First-principles data

cadmium silicon phosphide [I-42d], -2.4% uniaxial strain along [110] by GW (G0W0@r2SCAN) => calculated band gap 2.12 eV [measured: unstrained CdSiP2 (chalcopyrite, I-42d): band gap = 2.2 eV (0 K)]
Al2In2NAs3 [Pmm2], +2% uniaxial strain along [001] by GFN1-xTB (tight binding) (remark: doubtful: it relaxed to a cell whose proportions differ from the given one's by over 8%) => volume 20.5 Å³ per atom
PbInCa [P63/mmc], at 2 GPa by DFT (r2SCAN) => density of states within about 0.2 eV of the Fermi level 0.389 states/eV per atom
Hg2Pb3S4Te [R3m], at 4 GPa by DFT (r2SCAN) => change in volume -5.758 %
C3H20N4S10 [Fmm2] by r2SCAN+rVV10 => calculated band gap 1.73 eV
Zn5Pd4Ru [P4/mmm] by PET-MAD-S 1.6 (machine-learned potential) => energy of formation -0.47 eV per atom
SnSiGe2 [Pmm2] by hybrid DFT (HSE06) => energy of formation 0.09 eV per atom
Pu2Rh2In [P4/mbm] by DFT (PBEsol) => energy of formation -0.59 eV per atom
Mo2WS6, nanosheet, +3% biaxial strain in its plane by GFN1-xTB (tight binding) => hole mass (harmonic mean over directions) 1.027 m_e, energy relative to the unstrained cell 19.04 meV/atom, mean in-plane stress, positive in tension 3.156 N/m
Mo7Ta [P4/mmm], -1.6% uniaxial strain along [110] by DFT (r2SCAN) (remark: doubtful) => density of states within about 0.2 eV of the Fermi level 0.473 states/eV per atom
BAl3P2As2 [Cmm2] by PET-MAD-S 1.6 (machine-learned potential) => lowest optical phonon at the zone centre (negative if imaginary) 125.6 cm⁻¹
TiWPd2Si2 [P21/m] by PET-OMat-S (machine-learned potential) (remark: without LO-TO splitting) => top optical phonon 389 cm⁻¹
delta-TaN [Fm-3m], at 7.5 GPa by DFT (PBEsol) => volume 10.3 Å³ per atom [measured: TaN (P6/mmm) at ambient pressure: volume = 11.28 Å³/atom (diffraction)]
HfBaSb2O8 [P-3m1] by hybrid DFT (HSE06) => mean electron mass 0.44 electron masses
HgIn4Te3 [Pmmm] by DFT (LDA) => calculated band gap 0.00 eV
Sn3WS4Te4 [P-6m2], on the lattice of WMo3S4Te4 by DFT (LDA) => density of states within about 0.4 eV of the Fermi level 0.434 states/eV per atom
Fe2MoGe [Ama2] by DFT (PBEsol) => energy of formation -0.02 eV per atom
WScLaO6 [P312] by DFT (PBEsol) (remark: doubtful) => mean electron mass 3.07 electron masses
zinc diphosphide [R3m], -1% biaxial strain in the (11-20) plane by DFT (PBEsol) => density of states within about 0.2 eV of the Fermi level 0.306 states/eV per atom, mean Fermi velocity 9.824 10⁵ m/s, energy relative to the unstrained cell 1.674 meV/atom, mean in-plane stress, positive in tension -1.677 GPa
GdMnSi [P4/nmm], -0.5% biaxial strain in the (100) plane by DFT (PBEsol) => net moment 3.07 μB per atom [measured: unstrained GdMnSi (PbFCl type, P4/nmm): saturation moment per atom = 1.7 μB (77 K, magnetisation)]
NbZrHf2S8 [P3m1], -1.6% uniaxial strain along [1-100] by r2SCAN+D3(BJ) => volume 21.3 Å³ per atom
Ag2FeSc6 [Amm2] by DFT (PBEsol) => lattice constant a 3.495 Å, lattice constant b 13.86 Å, lattice constant c 7.470 Å, density 4.968 g/cm³, mean distance to the nearest neighbour 2.704 Å, shortest distance from Fe to its first shell of neighbours 2.528 Å
HgZn3Se4 [Pmm2], Pm order by DFT (r2SCAN) => volume 24.3 Å³ per atom
NiCo [Pnma] by OFR2 => net moment 1.21 μB per atom [measured: NiCo (Fm-3m): saturation moment per atom = 1.2 μB (extrapolated to 0 K and infinite field, magnetic induction)]
HfMnIr2Co2Al2 [P-4m2] by MACE-MPA-0 (machine-learned potential) => bulk modulus 196 GPa
C8H12O4 [P-1], at 4 GPa by rVV10 => volume 7.0 Å³ per atom [measured: C8H12O4 (P-1) at ambient pressure: volume = 8.54 Å³/atom (298 K, diffraction)]
ZnPb3STe3 [R3m] by TASK => mean electron mass 1.30 electron masses
ZnHgCd4Se6 [P3m1] by DFT (r2SCAN) (remark: without LO-TO splitting) => top optical phonon 222 cm⁻¹
Cr3BaO4 [Cmmm], on the lattice of BaMn3O4 by DFT (r2SCAN) => mean distance to the nearest neighbour 2.085 Å, mean distance from the Cr site to its 4 nearest neighbours 1.988 Å
Pt3Ni4 [Imm2] by DFT (PBEsol) => energy of formation -0.03 eV per atom
Ni2Se3S [C2/m], +1.5% biaxial strain in the (010) plane by rev-vdW-DF2 => density of states within about 0.4 eV of the Fermi level 0.507 states/eV per atom, energy relative to the unstrained cell 2.861 meV/atom, mean in-plane stress, positive in tension 1.821 GPa
GaCu2AgTe4 [Amm2] by hybrid DFT (HSE06) => calculated band gap 0.00 eV